First-principles data

Crystal	Symmetry	Method	Shear modulus μ [GPa]	Young's modulus [GPa]	Poisson's ratio ν	Crystallographic density D$_x$ [g cm⁻³]	Bulk modulus (K) [GPa]	Universal elastic anisotropy (A$_U$)	experiment
tetragonal CuRh$_2$Te	I4/mmm, tetragonal	r²SCAN	53.8	147	0.36	11	180	0.50	-
tetragonal Au$_3$Pd$_4$Fe	P4/mmm, tetragonal	r²SCAN	39.2	109	0.39	14.2	169	2.8	-
rhombohedral Y$_8$AsP$_3$Se$_4$	R$\bar{3}$m, rhombohedral	r²SCAN	55.5	136	0.23	5.23	83.8	0.67	-
orthorhombic Zn$_4$PtIrLa$_2$	Amm2, orthorhombic	r²SCAN	23.6	64.3	0.36	9.61	68.0	6.9	-
cubic ZnAu$_2$Mn	Fm$\bar{3}$m, cubic	r²SCAN	24.9	70.1	0.41	13.3	126	9.8	-
cubic GaCr$_4$W	F$\bar{4}$3m, cubic	r²SCAN	108	284	0.31	10.1	251	0.04	-
Ti2Pt2GaAl	P-6m2	r²SCAN	61.5	165	0.34	10.5	165	0.74	-
monoclinic MnN$_4$H$_8$Cl$_2$	C2/m, monoclinic	r²SCAN+rVV10	14.6	37.5	0.28	2.19	28.2	0.63	-
tetragonal AgPt$_6$Hf	P4/mmm, tetragonal	r²SCAN	79.0	213	0.35	19.1	230	0.31	-
cubic GdS	Fm$\bar{3}$m, cubic	r²SCAN	47.8	123	0.28	7.20	94.5	2.7	density 7.26 g/cm³ (cubic), bulk modulus 120 GPa
triclinic CrNiO$_3$	P$\bar{1}$, triclinic	r²SCAN+U	99.6	257	0.29	5.50	202	0.08	-
triclinic Ag$_2$S$_2$O$_7$	P$\bar{1}$, triclinic	r²SCAN	10.6	29.4	0.38	4.56	37.6	2.5	-
BaYPd4In2	P-6m2	r²SCAN	26.3	70.0	0.33	8.00	67.0	0.45	-
cubic Zn$_4$MoV	F$\bar{4}$3m, cubic	r²SCAN	93.7	226	0.21	8.14	129	0.01	-
cubic Ga$_2$Cu$_3$CaSb$_2$O$_{12}$	Pn$\bar{3}$, cubic	r²SCAN	106	273	0.28	6.45	208	0.01	-
orthorhombic FeYB$_{14}$	Imma, orthorhombic	r²SCAN	193	446	0.15	3.86	214	0.06	-
monoclinic MnNa$_2$O$_2$	C2/c, monoclinic	r²SCAN+U	31.3	81.0	0.29	3.32	63.7	0.74	-
tetragonal AlMg$_4$Y$_5$	P4/mmm, tetragonal	r²SCAN	29.8	74.0	0.24	3.53	47.5	2.6	-
monoclinic CrSc$_2$MnO$_6$	P2$_1$/c, monoclinic	r²SCAN+U	91.9	236	0.28	4.72	167	0.68	-
γ-Al$_{12}$Mg$_{17}$	-	r²SCAN	27.1	69.6	0.29	2.14	54.3	0.35	Young's modulus 75.8 GPa (β, precipitate in AZ 61 alloy, 4 mN peak load, nanoindentation)
rhombohedral Nb$_3$Mg$_5$N$_8$	R$\bar{3}$m, rhombohedral	r²SCAN	151	364	0.21	5.12	206	0.22	-
triclinic MoZrCa$_2$O$_6$	P$\bar{1}$, triclinic	r²SCAN+U	82.3	213	0.29	4.78	171	0.39	-
Cu3HfTe4	P-43m	r²SCAN+rVV10	18.1	46.8	0.29	7.06	37.2	0.01	-
cubic GaAgMgLa	F$\bar{4}$3m, cubic	r²SCAN	23.3	61.9	0.33	6.15	60.9	0.06	-
tetragonal ordered NbW$_{0.2}$Mo$_{0.8}$	P4/mmm, tetragonal	r²SCAN	78.2	211	0.35	10.3	231	0.73	-
NiCu	P-6m2	r²SCAN	73.4	195	0.33	9.31	192	0.54	Cu0.5Ni0.5 (alloy, Fm-3m): Young's modulus 200 GPa (film, homogeneous annealed foil, (111) texture, in-plane, microtensile test)
tetragonal Mo$_2$LaGe$_2$C	P4/mmm, tetragonal	r²SCAN	98.7	247	0.25	7.95	162	0.23	-
orthorhombic AlYO$_3$	Cmcm, orthorhombic	r²SCAN	63.6	163	0.28	4.25	116	1.2	AlYO3 (Pnma): bulk modulus 204 GPa (room-temperature measured value quoted from Poirier); AlYO3 (orthorhombic, Pnma): density 5.35 g/cm³ (single crystal, undoped)
tetragonal Ni$_3$YSi	P4mm, tetragonal	r²SCAN	62.2	163	0.31	6.74	144	0.51	-
SrTiF6	R-3	r²SCAN	8.7	14.0	-0.20	3.05	1.1	19	-
Ba3Mn2O6	I4/mmm	r²SCAN+U	51.7	133	0.29	6.05	104	0.58	-
monoclinic NaGeNbO$_5$	P2$_1$/c, monoclinic	r²SCAN	44.9	114	0.27	4.33	73.4	0.94	-